| Crystal | Space group | System | Theory | Remark | Result | observed |
|---|---|---|---|---|---|---|
| SnPbSSe | R3m | - | PBE0-1/3 | - | volume 27 Å³/atom | - |
| Tl2VF6 | Fm-3m | +1.6% uniaxial strain along [111], other dimensions held | PBEsol+SOC | doubtful: the average over energy may be far from the value at the Fermi level itself, and can even change the other way | density of states within about 0.2 eV of the Fermi level 0.868 states/eV per atom | - |
| Al4GaP5 | I-4m2 | - | GFN1-xTB (tight binding) | - | bulk modulus 68 GPa | - |
| Ni8Re | I4/mmm | - | DFT-PBEsol | - | density of states within about 0.2 eV of the Fermi level 1.234 states/eV per atom; shear modulus (Hill average) 109.6 GPa; Young's modulus (Hill average) 287.2 GPa; elastic constant C11 431.3 GPa; elastic constant C12 117.4 GPa; elastic constant C13 207.1 GPa | - |
| CaSb2S3O | Cm | - | hybrid DFT (HSE06) | - | calculated band gap 2.2 eV | - |
| Ti4SiC2As | P-6m2 | - | DFT (LDA) | - | density of states within about 0.2 eV of the Fermi level 0.444 states/eV per atom | - |
| Ag2ZnMg3 | P4/mmm | - | PET-MAD-S 1.6 (machine-learned potential) | - | elastic constant C44 56.47 GPa; Poisson's ratio (Hill average) 0.291 | - |
| RuMnW2 | Fm-3m | - | PET-OMat-S (machine-learned potential) | without LO-TO splitting | highest zone-center phonon 124 cm-1 | - |
| Mo7Ta | Im-3m | - | MACE-MPA-0 (machine-learned potential) | - | formation energy -0.1 eV/atom | - |
| AuAlSe2 | Pccm | - | vdW-DF3-opt1 | - | volume 25 Å³/atom | - |
| GaHfCo2 | P4/mmm | - | DFT (r2SCAN) | doubtful: the cell and its end members may not have kept one structure | energy of mixing from CoGa and CoHf in the Pm-3m structure 21.41 meV/atom | - |
| MoVC | P31m | - | PET-OMat-S (machine-learned potential) | - | volume 12 Å³/atom | - |
| Ba3FeNb2O9 | P-3m1 | - | DFT-PBEsol | - | volume 13 Å³/atom | - |
| SnZrSe4 | P2/m | - | rev-vdW-DF2 | - | density of states within about 0.4 eV of the Fermi level 0.303 states/eV per atom | - |
| CoPtSe4 | P2/m | +3% uniaxial strain along [010] | DFT (r2SCAN) | - | density of states within about 0.2 eV of the Fermi level 0.289 states/eV per atom | - |
| SiBiS3 | P-31m | - | rVV10 | - | elastic constant C13 10.92 GPa; elastic constant C33 32.71 GPa; elastic constant C44 5.93 GPa; Poisson's ratio (Hill average) 0.316 | - |
| SnBeSb2 | I-42d | - | PET-OMAD-S (machine-learned potential) | - | volume 27 Å³/atom | - |
| Ca2NI | P63/mmc | at p = 1.5 GPa | LAK | - | calculated band gap 2.9 eV | - |
| bismuthinite (bismuth sulfide) | Pnma | - | DFT (LDA) | - | volume 24 Å³/atom | volume = 25.35 Å³/atom (diffraction) |
| Zn8Se3Te5 | P3m1 | - | DFT (r2SCAN) | - | lattice constant a 4.201 Å; lattice constant c 27.61 Å; density 5.500 g/cm³; mean distance to the nearest neighbour 2.538 Å | - |
| TiCu2P2 | P-3m1 | - | DFT-PBEsol | - | elastic constant C33 223.8 GPa; elastic constant C44 70.28 GPa; Poisson's ratio (Hill average) 0.299; longitudinal speed of sound in a polycrystal 6.459 km/s; transverse speed of sound in a polycrystal 3.457 km/s; elastic Debye temperature 477.6 K | - |
| Pd3La2Ge | R-3m | - | rSCAN | doubtful: it includes the strain energy of another functional's geometry | formation energy -0.8 eV/atom | - |
| chalcopyrite silver gallium telluride | - | - | PET-MAD-S 1.6 (machine-learned potential) | - | volume 31 Å³/atom | volume = 29.51 Å³/atom (diffraction) |
| HfV5 | P-3m1 | - | BEEF-vdW | - | density of states within about 0.2 eV of the Fermi level 1.648 states/eV per atom | - |